First-principles data

With optB88-vdW, we obtain for tetragonal RuCu₄Al₅ [#123] (remark: doubtful: it includes the strain energy of another functional's geometry) a formation energy of -0.29 eV/atom. With HSEsol+SOC, we obtain for tetragonal AgGa₃ [#123] a volume of 17.0 Å³/atom. Calculations on tetragonal TaAg₂Cu₃ [#99] with LDA yield a density of states within about 0.2 eV of the Fermi level of 0.493 states/eV per atom. Calculations on orthorhombic SiCN₂ [#31] ((001) plane strained biaxially by +2%) with r²SCAN yield an energy relative to the unstrained cell of 9.561 meV/atom and a mean in-plane stress, positive in tension of 8.626 GPa. With SevenNet-l3i5 (machine-learned potential), we obtain for Hf2NbCN2 [Imm2] a bulk modulus of 262 GPa. With r²SCAN, we obtain for chalcopyrite CuTlTe₂ ((001) plane strained biaxially by -1%) (remark: without LO-TO splitting) a highest zone-center phonon of 172 cm-1. With GGA-PBEsol, we obtain for hexagonal diamond elemental silicon ((112̄0) plane strained biaxially by -2%) a lowest optical phonon at the zone centre (negative if imaginary) of 79.53 cm⁻¹. With r²SCAN, we obtain for Ti2Pt2NiCuAl2 [P-4m2] a lowest optical phonon at the zone centre (negative if imaginary) of 22.23 cm⁻¹. With HSE, we obtain for cubic copper selenophosphate (Cu₃PSe₄) [#215] ((001) plane strained biaxially by -0.5%) (remark: doubtful) a calculated smallest direct gap of 0.690 eV. In the lab, unstrained Cu3PSe4 (Pmn21) shows a band gap of 1.35 eV (optical band gap). With SevenNet-0 (machine-learned potential), we obtain for rhombohedral PtAlO₂ [#166] a lowest optical phonon at the zone centre (negative if imaginary) of 106.8 cm⁻¹. With GAM, we obtain for cubic Au₆BSn₂ [#225] (constrained to the Ni₆BSn₂ lattice) (remark: doubtful) a density of states within about 0.2 eV of the Fermi level of 0.347 states/eV per atom. Calculations on GaAsO3 [R3m] with HSE yield a calculated band gap of 4.32 eV.